Computed values

At the HSE06 level, a (001) slab of Ag₂SrGeS₄ (I222, #23) (11.4 Å thick film) shows an ionization energy of 5.62 eV.
According to r²SCAN+D3(BJ), RhSb₃Se₆S₂ (C2/m, #12) has an electronic density of states near the Fermi level (within about 0.4 eV) of 0.376 states/eV per atom and a formation energy referenced to the R3̄m phases of RhSb₃S₈ and RhSb₃Se₈ of 3.102 meV atom⁻¹.
According to PBEsol, the neutral point defect V_Rh (site 3 of 3) in PdRh₄Sr₂Sb₃ (P4̄m2, #115) (supercell of 30 atoms) has an electronic density of states near the Fermi level (within about 0.4 eV) of 0.635 states/eV per atom.
At the LDA level, the point defect Pb_In in Al₂GaInSb₄ (I4̄, #82) (substitution level 1/5) shows a theoretical maximum gap around the Fermi energy of 0.218 eV and a theoretical highest occupied to lowest unoccupied eigenvalue gap of 0.000 eV.
At the PBEsol level, Sr₄BaO₅ (C2/m, #12) shows a min. optical phonon freq. at Γ (imag. as negative) of 77.17 cm^-1.
At the r²SCANh level, the point defect Na_In in TlSe-type GaInTe₂ (I4/mcm, #140) (substitution level 1/8) shows a theoretical maximum gap around the Fermi energy of 0.781 eV and a theoretical highest occupied to lowest unoccupied eigenvalue gap of 0.781 eV.
At the PBEsol level, Cr₂Zr₃N₅ (C2/m, #12) shows a unit cell dimension a of 10.00 Å, a b-axis length of 3.134 Å, a lattice parameter c of 7.632 Å, a mass per unit volume of 7.095 g/cm3, an avg. NN distance r_NN of 2.123 Å and an angle β between the conventional lattice vectors a and c of 118.9 deg.
At the r2SCAN level, a (110) slab of Al₂NiLu (Cmcm, #63) (11.1 Å thick film) shows an avg. NN distance r_NN of 2.478 Å, a film thickness measured between the outermost atomic centers of 9.902 Å and a minimum distance between any two atoms of 2.333 Å.
At the r²SCAN+D3(BJ) level, a (112̄0) slab of Al₂NbZr₃C₂ (P3m1, #156) (6.5 Å thick film) shows a vacuum work function of 3.00 eV.
At the PBEsol level, PtPd₅Fe₂ (I4/mmm, #139) shows a formation energy of -0.10 eV atom⁻¹.
At the HSE06 level, W₃V₃N₄ (P4mm, #99) shows a theoretical band gap E_g of 0.00 eV.
At the vdW-DF2 level, a sheet of indium(II) telluride (R3̄m, #166) (2-layer stack) shows an ionization energy of 5.49 eV.
At the AM05 level, muriate of potash shows a bulk modulus B of 16 GPa. As measured, KCl (Fm-3m) has a bulk modulus of 18.1 GPa (295 K, Voigt-Reuss-Hill average of measured elastic constants).
According to PBEsol, a (110) slab of elemental gallium-III (14.0 Å thick film) has a vacuum work function of 4.28 eV. In experiments on Ga (Cmce), the work function is 4.19 eV.
At the PET-OMat-S (machine-learned potential) level, cobalt monogermanide (R3̄m, #166) shows a volume per atom of 12.5 Å3/atom.
At the r2SCAN level, In₄AgCu₃Zr₂Hf₂Mg₄ (Cmm2, #35) shows a volume per atom of 19.2 Å3/atom.